Computed values

Q: What does HSE12s give for PtRhNiAl3 (I4/mmm, no. 139)?
A: The volume is 13.0 Å³ per atom.

Task: estimate the r²SCAN+D3(BJ) result for PtPd3Te8 (C2/m, no. 12).
Answer: volume 24.4 Å³ per atom

Q: What does PBEsol give for In6N3PAs2 (P31m, no. 157)?
A: The volume is 20.9 Å³ per atom.

Task: estimate the HSE06 result for PtNiCu2 (P4mm) (remark: doubtful).
Answer: volume 12.8 Å³ per atom

Q: What does PET-MAD-S 1.6 (machine-learned potential) give for ZrTa2Ru4Ga (C2/m, no. 12)?
A: The volume is 15.8 Å³ per atom.

Q: What does r²SCAN give for RuNi4 (Immm, no. 71)?
A: The volume is 11.1 Å³ per atom.

Q: What does r²SCAN give for PtCu2Al (F-43m, no. 216)?
A: The volume is 13.1 Å³ per atom.

Task: estimate the HSE06 result for Ti8Si2CN3 (Cm, no. 8).
Answer: volume 12.0 Å³ per atom

Q: What does HSE06 give for GeC (P4_2/mnm, no. 136)?
A: The volume is 12.4 Å³ per atom.

Q: What does vdW-DF3-opt2 give for Y2CuAgSe4 (Pm, no. 6)?
A: The volume is 24.1 Å³ per atom.

Task: estimate the PBEsol result for VWMo2Si8 (Cmm2).
Answer: volume 13.1 Å³ per atom

Task: estimate the PET-OMAD-S (machine-learned potential) result for MgRh2 (P6_3/mmc, no. 194).
Answer: volume 15.5 Å³ per atom

Q: What does HSE06 give for MgBeZnTe3 (P3m1, no. 156)?
A: The volume is 28.2 Å³ per atom.

Q: What does r²SCAN give for LaCuSO (R3m)?
A: The volume is 22.6 Å³ per atom.
In the lab, LaCuSO (P4/nmm) shows a volume of 17.00 Å³/atom (diffraction).

Q: What does rev-vdW-DF2 give for Ga2Al2TeSeS2 (Pm, no. 6)?
A: The volume is 24.9 Å³ per atom.

Q: What does HSE06 give for CsRbTe3 (Cmc2_1, no. 36)?
A: The volume is 45.0 Å³ per atom.

Task: estimate the PBEsol+U result for LaCrCl6 (Fm-3m, no. 225).
Answer: volume 32.4 Å³ per atom

Q: What does r²SCAN give for Ru5GeSi4 (P4/mmm, no. 123)?
A: The volume is 12.6 Å³ per atom.

Q: What does MACE-MPA-0 (machine-learned potential) give for TiAg2Ga (P4/mmm, no. 123)?
A: The volume is 17.2 Å³ per atom.

Q: What does PBEsol give for MnPd3Ga2 (P4/mmm)?
A: The volume is 14.3 Å³ per atom.

Q: What does HSE06 give for BaCu2Al (C2/m)?
A: The volume is 23.5 Å³ per atom.

Q: What does r²SCAN50 give for Ba2CN2Br2 (C2/m, no. 12)?
A: The volume is 26.4 Å³ per atom.

Task: estimate the r²SCAN result for Y6As2P3Bi (C2).
Answer: volume 24.9 Å³ per atom

Task: estimate the rVV10 result for MgCdS2 (P-4m2, no. 115).
Answer: volume 24.4 Å³ per atom

Task: estimate the rev-vdW-DF2 result for WMoSe2Te2 (C2/m, no. 12).
Answer: volume 22.9 Å³ per atom

Task: estimate the PET-OMat-S (machine-learned potential) result for Ti2Mo3 (R-3m).
Answer: volume 15.9 Å³ per atom

Task: estimate the r²SCAN+rVV10 result for TiNb2Mo2Co (I4/mmm, no. 139).
Answer: volume 15.4 Å³ per atom

Task: estimate the PBEsol result for PdPt2NiGe2 (P3m1, no. 156).
Answer: volume 14.7 Å³ per atom

Task: estimate the PBEsol result for Sc4Mn4SiGe3 (Pm, no. 6) (remark: not the ground state).
Answer: volume 15.6 Å³ per atom

Q: What does PBEsol give for CsRbK2Pd2Te4 (C2)?
A: The volume is 33.9 Å³ per atom.

Q: What does r²SCAN give for CoCu3Ni (Cm, no. 8)?
A: The volume is 11.2 Å³ per atom.

Task: estimate the HSE06 result for SrZnO2 (R-3m).
Answer: volume 19.0 Å³ per atom
As measured, SrZnO2 (Pnma) has a volume of 13.90 Å³/atom (diffraction).